Simulation summary

1. CdIn2SiO6 (R3, No. 146), 62% unlike-species pairs, R3 ordering: HSE average volume per atom 11.1 Å^3/atom
2. Zr3Pd5 (P4/mmm), +1.5% uniaxial strain along [110]: PET-OMat-S (machine-learned potential) average volume per atom 18.0 Å^3/atom
3. MgZn2O3 (P-3m1, No. 164), (0001) biaxial strain, ε = -0.8%: GGA-PBEsol average volume per atom 9.5 Å^3/atom
4. Y2MoO6 (Ccce, No. 68): GGA-PBEsol average volume per atom 12.5 Å^3/atom [expt.: Y2MoO6 (C2/c): volume = 12.70 Å³/atom (diffraction)]
5. Pd2AuSn (P4/mmm, No. 123): PET-OMat-S (machine-learned potential) average volume per atom 17.3 Å^3/atom
6. PuOs2 (Fd-3m, No. 227): SevenNet-0 (machine-learned potential) average volume per atom 17.3 Å^3/atom [expt.: volume = 17.79 Å³/atom (diffraction)]
7. L12 Fe3Ga: GGA-PBEsol average volume per atom 11.6 Å^3/atom [expt.: volume = 12.45 Å³/atom (diffraction)]
8. TaNbSi3C5 (P3m1, No. 156): GGA-PBEsol average volume per atom 11.8 Å^3/atom